DFT results

Calculations on H3Li2Na in P-3m1, #164 (+2% uniaxial strain parallel to [11-20]) with DFT (PBEsol) yield a volume of 10.0 Å³/atom.

Calculations on Co6Ge4HfSi2 in P-6m2, #187 ((11-20) biaxial strain, ε = -1%) with r2SCAN meta-GGA yield a density of states within about 0.4 eV of the Fermi level of 0.534 states/eV per atom, an energy relative to the unstrained cell of 3.781 meV/atom and a mean in-plane stress, positive in tension of -4.832 GPa.

Calculations on a 2D sheet of PtS2Se2Sn with WC yield an electron affinity of 4.71 eV.

With PET-OMAD-S (machine-learned potential), we obtain for CdS3Zn2 in P3m1, #156 an elastic constant C44 of 22.78 GPa, a Poisson's ratio (Hill average) of 0.329, a longitudinal speed of sound in a polycrystal of 4.822 km/s, a transverse speed of sound in a polycrystal of 2.435 km/s and an elastic Debye temperature of 294.7 K.

Experiment gives O3SrTi (Pm-3m) a volume of 11.85 Å³/atom (diffraction). With BLYP, we obtain for O3SrTi in R3m, #160 a volume of 12.8 Å³/atom.

Calculations on SnCSi2Te8 in P3m1 with PBE+D3(BJ) (remark: doubtful: it includes the strain energy of another functional's geometry) yield a formation energy of 0.76 eV/atom.

With DFT-LDA, we obtain for AgAl in P-6m2, #187 a lattice constant a of 2.897 Å, a lattice constant c of 4.335 Å, a density of 7.107 g/cm³, a mean distance to the nearest neighbour of 2.738 Å, a shortest distance from Ag to its first shell of neighbours of 2.738 Å and a longest distance from Ag to its first shell of neighbours of 2.897 Å.

Calculations on Hg2SSeTe4Zn4 in C2, #5 with DFT (PBEsol) yield a mean electron effective mass of 0.04 m_e.